Calculations on Ta3Ti2C5 [C2/m] with DFT (r2SCAN) yield a cell volume per atom of 10.8 Å³/atom.
Calculations on ZnSnO2 [P4mm, No. 99] with PBE+D3(BJ) yield a cell volume per atom of 16.8 Å³/atom.
With DFT-PBEsol, we obtain for LuH3O3 [P63, No. 173] (biaxial ε_∥ = +1.5%, (11-20) plane) a cell volume per atom of 8.1 Å³/atom.
Calculations on BaHg2Si2Se7 [Pc, No. 7] (biaxial ε_∥ = +2%, (001) plane) with PET-MAD-S 1.6 (machine-learned potential) yield a cell volume per atom of 31.3 Å³/atom.
Calculations on Nd2SbO2 [I4/mmm, No. 139] (biaxial ε_∥ = -2%, (110) plane) with DFT-PBE (remark: doubtful: the cell may not be fully relaxed) yield a cell volume per atom of 20.9 Å³/atom.
Calculations on CuAlO2 [P4/mmm, No. 123] with PBE+D3(BJ) yield a cell volume per atom of 10.5 Å³/atom. As measured, CuAlO2 (R-3m) has a volume of 10.04 Å³/atom (diffraction).
With SevenNet-0 (machine-learned potential), we obtain for Hf3Zr2O10 [R-3m] (at 8 GPa) a cell volume per atom of 10.7 Å³/atom.
With DFT-PBEsol, we obtain for w-AlN (biaxial ε_∥ = -1.5%, (0001) plane) a cell volume per atom of 10.3 Å³/atom. Experiment gives unstrained AlN (P63mc) a volume of 10.43 Å³/atom (diffraction).
Calculations on YAl2N3 [Cmc21, No. 36] (uniaxial strain ∥ [010]: -1%) with DFT-PBEsol yield a cell volume per atom of 12.3 Å³/atom.
Calculations on Cd2Zn6S7Se [P3m1, No. 156] (biaxial ε_∥ = -1.6%, (0001) plane) with Stillinger-Weber (force field) yield a cell volume per atom of 20.9 Å³/atom.
Calculations on B3P2As [I-4m2, No. 119] (uniaxial strain ∥ [100]: +0.5%) with DFT-PBEsol yield a cell volume per atom of 12.3 Å³/atom.
Calculations on NaAgO [P42/mmc, No. 131] with DFT-PBEsol yield a cell volume per atom of 14.6 Å³/atom. In experiments on NaAgO (I-4m2), the volume is 17.37 Å³/atom (diffraction).